Computed values

monoclinic ordered Sc₀.₅In₀.₅N (Pm) by SCAN => harmonic mean of the directional hole effective masses 0.619 m0
tetragonal lutetium aluminum nitride (LuAlN₂) (P4/mmm) by PET-OMat-S (machine-learned potential) => volume per atom 11 Å³ per atom
orthorhombic ordered PbSe₀.₅Te₀.₅ (Pmc2₁), (100) in-plane biaxial strain of -1.5% by DFT (PBEsol) => ⟨σ∥⟩ (tension positive) -1.095 GPa
Ag (metallic silver) by PW91 => N(E) within ~0.2 eV of EF 0.275 states/eV per atom, average vF 13.91 10⁵ m/s
tetragonal sodium potassium mercury telluride (NaKHgTe₂) (P4̄m2) by PBE0 => theoretical VBM–CBM gap 1.2 eV
rhombohedral InSbSe₃ (R3m), using the BiSbSe₃ cell parameters by hybrid DFT (HSE06) => theoretical VBM–CBM gap 0.7 eV [measured: unstrained InSbSe3 (Pnma): band gap = 0.92 eV (optical measurement)]
monoclinic lanthanum lutetium aluminum oxide (La₂LuAlO₆) (C2/m), +1.6% [001] uniaxial strain by MACE-MPA-0+D3(BJ) (machine-learned potential) => strain energy 2.646 meV per atom, uniaxial stress (tension positive) 4.235 GPa
ZnSe (zinc monoselenide) by PBE+D3(BJ) => theoretical VBM–CBM gap 1.3 eV [measured: band gap = 2.6 eV (0 K)]